Calculated properties

| Formula | Space group | Functional | Result | lab value |
|---|---|---|---|---|
| UIrAl | P-62m | N12 | density of states N(E) averaged over approximately EF ± 0.2 eV 1.567 states/eV per atom; spin polarisation in the vicinity of the Fermi level 50.16 %; maximum site-projected spin moment 1.754 μB | ordered moment 0.93 μB (for U, give or take 0.1, at a low temperature, by neutron diffraction, on a single crystal) |
| Hf2VIn | P4/mmm, no. 123 | r²SCAN | density of states N(E) averaged over approximately EF ± 0.2 eV 0.974 states/eV per atom; mean Fermi velocity ⟨vF⟩ 3.027 10⁵ m/s | - |